Crystal; Space group; System; Theory; Remark; Result; experimental value
GaAl3N3Sb; Cm; -; HSE12; -; calculated bandgap energy 0.0 eV; -
Li2InGaTe4; I-4; -; DD-PBE0; -; calculated bandgap energy 2.5 eV; -
FeNi₂HgN; P4/mmm, #123; on the lattice of FeNi2ZnN; SevenNet-l3i5 (machine-learned potential); without LO-TO splitting; ω_max(Γ) 606 cm-1; -
NaBiHf₂O₆; Imm2, #44; +2% uniaxial strain along [001]; HISS+SOC; -; average volume per atom 13 Å³/atom; -
Hf₅GeN₈; R3̄m, #166; -; DFT (PBEsol); -; incompressibility 216 GPa; -
SrAu4P2; R-3m; -; PET-MAD-S 1.6 (machine-learned potential); -; softest optical mode frequency at q = 0 (negative if unstable) -59.26 cm-1; -
wurtzite zinc telluride; -; +1.2% biaxial strain in the (0001) plane; r2SCAN meta-GGA; -; average volume per atom 29 Å³/atom; unstrained ZnTe (P63mc): volume 27.59 Å³/atom (diffraction)
Rb₂HfCl₄Br₂; I4/m, #87; -; AM05; -; calculated bandgap energy 3.7 eV; -
Ta₅Zn; P6̄2m, #189; -; r2SCAN meta-GGA; -; average volume per atom 18 Å³/atom; -
NaCdP; F4̄3m, #216; -; SOGGA; -; average volume per atom 21 Å³/atom; -
B₃AlP₂Sb₂; P3m1, #156; -; HSE06 hybrid DFT; without LO-TO splitting; ω_max(Γ) 717 cm-1; -
MgZnYSi₂; Pmmm, #47; -; r2SCAN meta-GGA; doubtful: the cell and its end members may not have kept one structure; energy relative to the composition-weighted average of Mg₂YSi₂ and Zn₂YSi₂ in their P4/mmm forms -15.05 meV/atom; -